Computed values

HSE run on Cd2HgS3 (Cm) finished: calculated largest eigenvalue gap in the neighborhood of the Fermi level = 1.606 eV, calculated energy separation between the highest filled and lowest empty states = 1.606 eV
RS-DDH run on La3AgO6 (P2/m), Se_O center (next to 4 La), x_Se = 8.33% finished: calculated largest eigenvalue gap in the neighborhood of the Fermi level = 2.001 eV, calculated energy separation between the highest filled and lowest empty states = 1.400 eV
MS-PBEl run on Mg2HfSnO6 (R3) finished: calculated largest eigenvalue gap in the neighborhood of the Fermi level = 4.412 eV, calculated energy separation between the highest filled and lowest empty states = 4.412 eV
WC run on wolframite-type ScTaO4, Ga_Ta center, substitution level 1/4 finished: calculated largest eigenvalue gap in the neighborhood of the Fermi level = 3.444 eV, calculated energy separation between the highest filled and lowest empty states = 0.000 eV
r2SCAN+D3(BJ)-ATM run on YAgS2 (P212121) finished: calculated largest eigenvalue gap in the neighborhood of the Fermi level = 1.886 eV, calculated energy separation between the highest filled and lowest empty states = 1.886 eV
CAM-B3LYP run on Y3O4Br (Cmcm), I substituting for Br, 25% I finished: calculated largest eigenvalue gap in the neighborhood of the Fermi level = 8.612 eV, calculated energy separation between the highest filled and lowest empty states = 8.612 eV
HSE run on zircon-type LuVO4, Au_V center, substitution level 1/8 finished: calculated largest eigenvalue gap in the neighborhood of the Fermi level = 2.527 eV, calculated energy separation between the highest filled and lowest empty states = 2.527 eV; vs lab value: undoped LuVO4 (I41/amd): band gap = 3.79 eV (normal-incidence reflectance maximum)
DD-RSH-CAM run on wurtzite CdSe (P63mc) finished: calculated largest eigenvalue gap in the neighborhood of the Fermi level = 2.058 eV, calculated energy separation between the highest filled and lowest empty states = 2.058 eV; vs lab value: band gap = 1.74 eV (300 K)
GW (G₀W₀@r2SCAN) run on TlSbP2S6 (P21) finished: calculated largest eigenvalue gap in the neighborhood of the Fermi level = 3.162 eV, calculated energy separation between the highest filled and lowest empty states = 3.162 eV; vs lab value: band gap = 2.34 eV (powder, diffuse reflectance)
GGA-PBEsol run on Zr3WN6 (Cmc21), vanadium at the tungsten position, substitution level 1/4 finished: calculated largest eigenvalue gap in the neighborhood of the Fermi level = 1.445 eV, calculated energy separation between the highest filled and lowest empty states = 0.000 eV
DD-r2SCANH run on In2GaP3 (Pmm2), neutral In vacancy (site 1 of 3), 24-atom cell (remark: doubtful: the moment doesn't fit the electron count, so bands are partly filled on this k-mesh) finished: calculated largest eigenvalue gap in the neighborhood of the Fermi level = 0.726 eV, calculated energy separation between the highest filled and lowest empty states = 0.000 eV, net μ_spin per cell = 1.5 μ_B, highest spin moment of any atom = 0.240 μ_B
r2SCAN+rVV10 run on monoclinic LaTaO4, Sr_La center, substitution level 1/4 finished: calculated largest eigenvalue gap in the neighborhood of the Fermi level = 3.291 eV, calculated energy separation between the highest filled and lowest empty states = 0.660 eV
DD-RSH-CAM run on HgZnC4N4S4 (P1), P substituting for S, 1 in 8 (remark: doubtful) finished: calculated largest eigenvalue gap in the neighborhood of the Fermi level = 3.262 eV
DD-r2SCANH run on Hf2ZrTiO8 (P-42m), neutral Zr interstitial, 24-atom cell finished: calculated largest eigenvalue gap in the neighborhood of the Fermi level = 3.079 eV, calculated energy separation between the highest filled and lowest empty states = 2.310 eV
HSE run on ZrS2, N substituting for S in a sheet, 1 in 24 finished: calculated largest eigenvalue gap in the neighborhood of the Fermi level = 1.987 eV, calculated energy separation between the highest filled and lowest empty states = 0.000 eV
rev-vdW-DF2 run on BaTeS3 (Pnma), Sr_Ba center, x_Sr = 25% finished: calculated largest eigenvalue gap in the neighborhood of the Fermi level = 1.819 eV, calculated energy separation between the highest filled and lowest empty states = 1.819 eV
r²SCAN run on Ag2HgGeS3Se (Cm), In substituting for Hg, 1 in 4 finished: calculated largest eigenvalue gap in the neighborhood of the Fermi level = 0.292 eV, calculated energy separation between the highest filled and lowest empty states = 0.000 eV
HSE run on BaScCuTe3 (Cmcm), Pb_Ba center, substitution level 1/6 finished: calculated largest eigenvalue gap in the neighborhood of the Fermi level = 0.983 eV, calculated energy separation between the highest filled and lowest empty states = 0.983 eV
mBEEF run on Na2LaO6I (R-3) finished: calculated largest eigenvalue gap in the neighborhood of the Fermi level = 3.422 eV, calculated energy separation between the highest filled and lowest empty states = 3.422 eV
AK13 run on InGa5PAs5 (Pm), Cd_Ga center (site 4 of 5), substitution level 1/10 finished: calculated largest eigenvalue gap in the neighborhood of the Fermi level = 1.052 eV, calculated energy separation between the highest filled and lowest empty states = 0.000 eV
GGA-PBEsol run on Cs2SnCl3Br (I4mm), In_Sn center, substitution level 1/5 finished: calculated largest eigenvalue gap in the neighborhood of the Fermi level = 0.821 eV, calculated energy separation between the highest filled and lowest empty states = 0.000 eV
WC run on delafossite CuGaO2 (R-3m) finished: calculated largest eigenvalue gap in the neighborhood of the Fermi level = 0.929 eV, calculated energy separation between the highest filled and lowest empty states = 0.929 eV; vs lab value: band gap = 2.55 eV (powder, optical absorption)
HSE run on La3Fe5O12 garnet, Ba_La center, substitution level 1/12 finished: calculated largest eigenvalue gap in the neighborhood of the Fermi level = 2.474 eV, net μ_spin per cell = 99 μ_B, highest spin moment of any atom = 4.229 μ_B
evGW@r2SCAN run on AgAlS2 (P3m1) finished: calculated largest eigenvalue gap in the neighborhood of the Fermi level = 3.155 eV, calculated energy separation between the highest filled and lowest empty states = 3.155 eV; vs lab value: AgAlS2 (I-42d): band gap = 3.13 eV (single crystal, room-temperature gap)
r2SCAN+D3(BJ)-ATM run on MgCd4HgTe6 (Cm), V_Cd^{0} center (site 3 of 4), 36-atom supercell finished: calculated largest eigenvalue gap in the neighborhood of the Fermi level = 1.121 eV, calculated energy separation between the highest filled and lowest empty states = 0.000 eV
HSE run on ZnP2 (Pna21), Sb_P center (site 1 of 2), substitution level 1/16 finished: calculated largest eigenvalue gap in the neighborhood of the Fermi level = 1.769 eV, calculated energy separation between the highest filled and lowest empty states = 1.769 eV; vs lab value: undoped ZnP2 (black modification (type 2)): band gap = 1.6 eV (single crystal, 2 K, from C exciton series, E parallel to c)
r2SCAN+D3(BJ)-ATM run on ordered In0.4Al0.6N (R3m), V_Al^{0} center (site 2 of 3), 40-atom supercell finished: calculated largest eigenvalue gap in the neighborhood of the Fermi level = 0.865 eV, calculated energy separation between the highest filled and lowest empty states = 0.000 eV
DD-r2SCANH run on ScInGaN3 (P3m1) finished: calculated largest eigenvalue gap in the neighborhood of the Fermi level = 2.209 eV, calculated energy separation between the highest filled and lowest empty states = 2.209 eV
HSE run on CaTl2O4 (Cmcm), In substituting for Tl, 1 in 12 finished: calculated largest eigenvalue gap in the neighborhood of the Fermi level = 1.205 eV, calculated energy separation between the highest filled and lowest empty states = 1.205 eV
HSE run on Mg2Zn5O7 (Imm2) finished: calculated largest eigenvalue gap in the neighborhood of the Fermi level = 2.854 eV, calculated energy separation between the highest filled and lowest empty states = 2.854 eV
r2SCAN+D3(BJ)-ATM run on CaMgTi2O6 (R3), Cu_Mg center, substitution level 1/4 finished: calculated largest eigenvalue gap in the neighborhood of the Fermi level = 2.281 eV, calculated energy separation between the highest filled and lowest empty states = 0.000 eV
r2SCAN+rVV10 run on WO3 (P63/mcm), F substituting for O (next to 1 W), 1 in 18 finished: calculated largest eigenvalue gap in the neighborhood of the Fermi level = 1.341 eV, calculated energy separation between the highest filled and lowest empty states = 0.000 eV; vs lab value: undoped WO3 (P21/c): band gap = 2.76 eV